Ge2HfSi2Ta in C2 by rSCAN -> N(E) within ~0.2 eV of EF 0.247 states/eV per atom
Co-Ti-Al compound CoTiAl in I4mm by MACE-MPA-0 (machine-learned potential) -> atomic volume 13.9 Å3/atom
mikasaite (Fe2O12S3), (0001) plane strained biaxially by +2%, remaining dimensions unchanged by DFT-PBEsol -> magnetic moment per atom 0.59 μ_B/atom
CGe2Si2 in R3m, -1% (0001) biaxial strain by DFT-PBEsol (remark: doubtful) -> E_strain 2.290 meV/atom
AsIn3PSb in Imm2 by DFT-PBE -> unit-cell parameter a 4.431 Å, lattice parameter b 4.431 Å, c-axis length 18.75 Å, theoretical density 5.160 g/cm³, mean nearest-neighbour distance 2.682 Å, minimum first-shell distance around Sb 2.819 Å
TaMo3S8 in P-6m2, +3% uniaxial strain along [0001] by r²SCAN+D3(BJ) -> unit-cell parameter a 3.206 Å, c-axis length 25.32 Å, theoretical density 5.343 g/cm³, mean nearest-neighbour distance 2.418 Å, minimum first-shell distance around S 2.411 Å, longest S–X distance (X = first-shell neighbor) 2.441 Å
sodium vanadium nitride Na3V6N11 in P4bm by r²SCAN+D3(BJ) -> me* 1.57 m_0
VNbO4 in Cmmm by MACE-MPA-0 (machine-learned potential) -> atomic volume 11.6 Å3/atom
InSbTe3, 2D sheet, -1.5% in-plane biaxial strain by PBEsol+D3+SOC (remark: doubtful) -> EA 4.47 eV
BST50 in Pmm2, -1% (100) biaxial strain by PET-OMat-S+D3(BJ) (machine-learned potential) (remark: doubtful: the cell's symmetry or starting geometry may have kept it from a lower structure) -> atomic volume 12.5 Å3/atom
ordered ZrS1.5Se0.5 in P3m1 by DFT (r2SCAN) -> directionally averaged hole effective mass (harmonic mean) 0.331 m_0
pyrochlore Bi2Sn2O7 in Fd-3m, +2% uniaxial strain along [001] by MACE-MPA-0 (machine-learned potential) -> E_strain 3.419 meV/atom, applied uniaxial stress (σ > 0 for tension) 3.927 GPa
C-type lutetium pyrosilicate by B3LYP -> computed direct gap Eg,dir 6.739 eV [lab value: optical gap 7.15 eV (10 K, exciton peak in synchrotron VUV luminescence excitation)]
cobalt iron vanadium oxide CoFe2V2O8 in Cmce by PBE+U -> highest spin moment of any atom 3.720 μB
ScInN2 in C2/m by DFT (LDA) -> minimum first-shell distance around N 2.193 Å, longest N–X distance (X = first-shell neighbor) 2.312 Å
OSSn in P2_13, +2% [110] uniaxial strain by PET-OMat-S (machine-learned potential) -> atomic volume 16.4 Å3/atom
gray selenium by DFT (r2SCAN) (remark: doubtful: it includes the strain energy of another functional's geometry) -> total energy with respect to the P21/c structure -0.38 meV/atom
LaNi2Ge2 in I4/mmm by DFT-PBEsol -> N(E) within ~0.2 eV of EF 0.787 states/eV per atom
ordered Ge0.5Si0.5O2 in C2, (001) plane strained biaxially by +2.4%, remaining dimensions unchanged by GLLB-SC -> me* 0.65 m_0
copper indium diselenide in P-4m2, -1% (001) biaxial strain by DFT (r2SCAN) -> unit-cell parameter a 4.085 Å, c-axis length 5.854 Å, theoretical density 5.717 g/cm³, mean nearest-neighbour distance 2.468 Å, minimum first-shell distance around Se 2.419 Å, longest Se–X distance (X = first-shell neighbor) 2.614 Å [lab value: unstrained CuInSe2 (chalcopyrite, I-42d): density 5.77 g/cm³]
germanium monosulfide in R3m by DFT-PBEsol -> bulk elastic modulus 55 GPa [lab value: GeS (alpha-SnS type, Pnma): bulk modulus 40.7 GPa]
ordered ZnS0.5Se0.5 in P3m1, +1% (0001) biaxial strain by hybrid DFT (HSE06) -> computed VBM–CBM gap 2.53 eV
MoS2Se4Ti2 in P3m1 by rev-vdW-DF2 -> enthalpy of formation -1.01 eV atom⁻¹
ordered In0.5Ga0.5N in P3m1, at p = 2 GPa by DFT-PBE (remark: without LO-TO splitting) -> highest phonon wavenumber at q = 0 (without LO–TO splitting) 634 cm^-1